Computed values

compound & space group & case & theory & remark & result & experiment \\
\hline
Bi1 O6 Sc1 Sr2 & C2/c & - & GGA-PBEsol & - & formation energy -2.52 eV/atom & - \\
GeC2O6 & C2 & - & GGA-PBE & - & bulk modulus 121 GPa & - \\
SiGe5N8 & Pm & +1.5% uniaxial strain along [001] & GGA-PBEsol & - & energy relative to the unstrained cell 1.839 meV/atom; uniaxial stress, positive in tension 3.414 GPa & - \\
Hf1 Se6 Zr1 & - & two-dimensional (2D) nanosheet, +2% in-plane biaxial strain & LDA+SOC & doubtful & ionization energy 5.44 eV & - \\
Al3 Ir1 Mn3 Sn1 & P-6m2 & (0001) biaxial strain, ε = -1.6% & MACE-MPA-0 (machine-learned potential) & - & energy relative to the unstrained cell 4.969 meV/atom; mean in-plane stress, positive in tension -3.576 GPa & - \\
BAlSb2 & P-4m2 & -1.2% uniaxial strain along [110] & GGA-PBE & - & volume 23.9 Å³/atom & - \\
trigonal dilithium hexafluorozirconate & - & (0001) biaxial strain, ε = -1% & SCAN & - & volume 10.8 Å³/atom & unstrained Li2ZrF6 (P-31m): volume = 11.09 Å³/atom (diffraction) \\
Se3 Te1 W2 & - & two-dimensional (2D) nanosheet, εyy = +3%, other strain components zero, y in-plane and ⊥ shortest lattice vector & GGA-PBEsol & - & calculated smallest direct gap 1.357 eV & - \\
Al2 Co1 Rh1 & P4/mmm & - & LAK & doubtful: it includes the strain energy of another functional's geometry & formation energy -0.79 eV/atom & - \\
Fe1 Mn1 Te2 & P-3m1 & (0001) biaxial strain, ε = +0.5% & MACE-MPA-0 (machine-learned potential) & - & energy relative to the unstrained cell 0.252 meV/atom; mean in-plane stress, positive in tension 0.391 GPa & - \\
SrO & P63/mmc & - & GGA-PBEsol & - & density 5.167 g/cm³; mean distance to the nearest neighbour 2.556 Å; lattice constant a 3.531 Å; lattice constant c 6.168 Å; mean distance from the Sr site to its 6 nearest neighbours 2.556 Å & SrO (cubic, Fm-3m): density = 4.99 g/cm³ (single crystal, 300 K) \\
Al1 Ga1 S3 & Cm & - & GGA-PBEsol & - & formation energy -0.84 eV/atom & - \\